spinel Cr₂NiO₄ (Fd3̄m, no. 227), under uniaxial strain of -0.75% in the [001] direction | LDA | mean density of states in a window of roughly ±0.4 eV centred on EF: 0.602 states/eV per atom | spin polarisation in the vicinity of the Fermi level: 85.72 % | maximum site-projected spin moment: 2.538 μ_B [experimental value: unstrained Cr2NiO4 (Fddd): ordered moment = 1.83 μB (for Ni, 2 K, neutron powder diffraction)]
TiIn₂MnO₆ (P6̄m2, no. 187) | PET-OMat-S (machine-learned potential) | Voigt–Reuss–Hill shear modulus: 47.50 GPa | E_VRH: 124.1 GPa | elastic stiffness coefficient c11: 215.0 GPa | elastic stiffness coefficient c12: 140.1 GPa | elastic stiffness coefficient c13: 67.96 GPa | elastic stiffness coefficient c33: 101.1 GPa
VBiPb₂O₆ (P4/mmm, no. 123) | GGA-PBEsol (remark: not the ground state) | V/N: 14.1 Å3/atom [experimental value: VBiPb2O6 (Pc): volume = 16.36 Å³/atom (diffraction)]
BiPb (Pm3̄m, no. 221) | SevenNet-0 (machine-learned potential) | V/N: 32.0 Å3/atom
SnSi₅C₆ (C2, no. 5), at a pressure of 20 GPa | HSE06@PBE | calculated Eg (direct): 2.350 eV
Ta2W3N5 (Cm), -1.5% biaxial strain in the (010) plane | MACE-MPA-0 (machine-learned potential) | V/N: 10.1 Å3/atom
KNaH2Te2 (Pm) | MACE-MPA-0 (machine-learned potential) | formation energy per atom: -0.48 eV/atom
MgMn6Ga3As3 (P-6m2), +2.4% biaxial strain in the (0001) plane | GGA-PBE | mean density of states in a window of roughly ±0.4 eV centred on EF: 0.569 states/eV per atom | spin polarisation in the vicinity of the Fermi level: -20.25 % | maximum site-projected spin moment: 2.238 μ_B | E_strain: 13.20 meV atom⁻¹ | mean biaxial stress (tension positive): 5.741 GPa
FeMnBi₂O₆ (R3, no. 146), +1.5% (0001) biaxial strain | LDA | net magnetization: 0.70 Bohr magnetons per atom
PtTaS₄ (P2/m, no. 10), at a pressure of 1 GPa | r²SCAN+D3(BJ) | first-shell Ta bond distance (max.): 2.473 angstrom | change in cell volume: -2.602 %
Zn₂Co₃O₈ (P6₃mc, no. 186), +1% biaxial strain in (0001), no Poisson relaxation | GGA-PBEsol | maximum site-projected spin moment: 0.612 μ_B | E_strain: 2.136 meV atom⁻¹ | mean biaxial stress (tension positive): 4.555 GPa
Sn₂CaSrO₆ (Fm3̄m, no. 225), at a pressure of 2.5 GPa | PBE+D3 | electron effective mass: 0.17 mₑ
KCoNiIn9 (P-6m2) | GGA-PBEsol (remark: doubtful: the k-mesh, or the interpolation on it, may be too coarse) | mean density of states in a window of roughly ±0.4 eV centred on EF: 0.324 states/eV per atom
TiSSe, freestanding sheet | WC (remark: doubtful: it includes the strain energy of another functional's geometry) | formation energy per atom: -1.29 eV/atom
CoNiO₂ (R3̄m, no. 166), lattice fixed to that of PtCoO₂ | GGA-PBE | avg. Fermi velocity vF: 1.470 10⁵ m/s | maximum site-projected spin moment: 0.768 μ_B
GeSi₃O₈ (C2/m, no. 12) | PBE0 | calculated Eg (direct): 6.335 eV
Mo₂S₃Se (P3m1, no. 156), under uniaxial strain of -1% in the [0001] direction | PBE+D2 | hole effective mass mh* harmonically averaged over directions: 0.731 mₑ
HfZrMo2Si2 (Pmc21), +1.6% biaxial strain in the (001) plane | MS2 | mean density of states in a window of roughly ±0.4 eV centred on EF: 0.450 states/eV per atom
LiAsO₂ (P4mm, no. 99), lattice fixed to that of LiSbO₂ | HSE06@PBE | calculated Eg (direct): 2.618 eV
chalcopyrite MgSiN2 (I-42d), -1.5% uniaxial strain along [110] | PET-MAD-S 1.6 (machine-learned potential) | V/N: 10.5 Å3/atom
ZnMg₅Te₆ (P31m, no. 157) | GGA-PBEsol | formation energy per atom: -0.74 eV/atom
Sc4InN5 (R-3m) | GGA-PBEsol | hole effective mass mh* harmonically averaged over directions: 0.389 mₑ | Voigt–Reuss–Hill shear modulus: 139.5 GPa | E_VRH: 341.7 GPa | elastic stiffness coefficient c11: 416.6 GPa | elastic stiffness coefficient c12: 109.3 GPa
Sc3In2N5 (I4/mmm) | PET-OMat-S (machine-learned potential) | formation energy per atom: -1.05 eV/atom
Zr3Ta5C8 (R-3m), +0.8% uniaxial strain along [0001] | MACE-MPA-0 (machine-learned potential) | E_strain: 1.160 meV atom⁻¹ | uniaxial stress (+ tensile, − compressive): 3.940 GPa